First-principles data

LDA predicts that G-phase MnAl<sub>12</sub> (biaxially strained by +1.5% in the (001) plane, cell otherwise fixed) has a density of states within about 0.4 eV of the Fermi level of 0.314 states/eV per atom.

HSE06+D3 gives SiSe<sub>2</sub> [#72] (uniaxial strain ε = -0.75% along [100]) a volume of 29.9 Å³/atom. As measured, unstrained SiSe2 (Ibam) has a volume of 28.28 Å³/atom (diffraction).

MS-PBEl predicts that CN [P63mc] has a density of states within about 0.2 eV of the Fermi level of 0.405 states/eV per atom, a mean Fermi velocity of 5.565 10⁵ m/s and an energy relative to the Pnnm structure of 1799 meV/atom.

PBEsol predicts that GaFe [#221] has a density of states within about 0.4 eV of the Fermi level of 1.110 states/eV per atom, a spin polarisation near the Fermi level of -57.50 %, a shear modulus (Hill average) of 90.97 GPa, a Young's modulus (Hill average) of 237.1 GPa, a highest zone-centre vibration of the computed cell of 265.7 cm⁻¹ and a largest spin moment on one atom of 0.688 μB.